First-principles data

Formula, Space group, Case, measured, Method, Remark, Result
TiBiRu2O6, R3, +2% biaxial strain in the (11-20) plane, -, MACE-MPA-0 (machine-learned potential), -, atomic volume 11.9 Å^3/atom
rock-salt tin selenide, -, -0.75% (001) biaxial strain, "unstrained SnSe (orthorhombic, Pnma): density 6.18 g/cm³", rev-vdW-DF2, -, mass per unit volume 6.085 g/cm^3; mean NN distance 2.990 Å; minimum first-shell coordination distance d_min of Sn 2.990 Å; longest Sn bond length in the first coordination shell 3.016 Å; relative change in the (001) interplanar spacing 0.111 %
spinel cadmium indium selenide, -, -, "CdIn2Se4 (α, P-42m): band gap 1.51 eV (300 K, indirect, absorption)", B3LYP, "doubtful: the step to a band edge, which was taken from another method's bands, may not hold here", computed bandgap energy 1.16 eV
tetragonal cadmium diphosphide, -, -, "band gap 2.02 eV (single crystal, 293 K)", PBE, -, computed minimum direct band gap 1.610 eV
Mo2PTe2, #166, -, -, r²SCAN+rVV10, -, average DOS within approximately ±0.2 eV of the Fermi level 0.715 states/eV per atom; spin polarisation near the Fermi level 59.82 %; maximum site-projected spin moment 0.590 Bohr magnetons
MoW2NbC4, #25, under an applied pressure of 5 GPa, -, revPBE, -, average DOS within approximately ±0.2 eV of the Fermi level 0.364 states/eV per atom
ordered MgGe0.5Si0.5O3, #146, "R3 chemical order, 12% hetero-pairs", -, r2SCAN, -, computed bandgap energy 2.82 eV
ordered InSb0.5As0.5, #115, -, -, PBEsol, doubtful, mass per unit volume 5.639 g/cm^3
Ca2FeMoO6 double perovskite, -, +3% (010) biaxial strain, unstrained Ca2FeMoO6 (P21/c): volume 11.52 Å³/atom (diffraction), PBEsol, doubtful, atomic volume 11.0 Å^3/atom
MoReTe4, -, 2D form, -, r2SCAN, -, average DOS within approximately ±0.2 eV of the Fermi level 0.333 states/eV per atom
InAlTe3, #194, under an applied pressure of 4 GPa, -, PBE+D3(BJ), -, atomic volume 28.9 Å^3/atom
Se2MoO9, #65, under an applied pressure of 6 GPa, -, PET-MAD-S 1.6 (machine-learned potential), -, atomic volume 12.4 Å^3/atom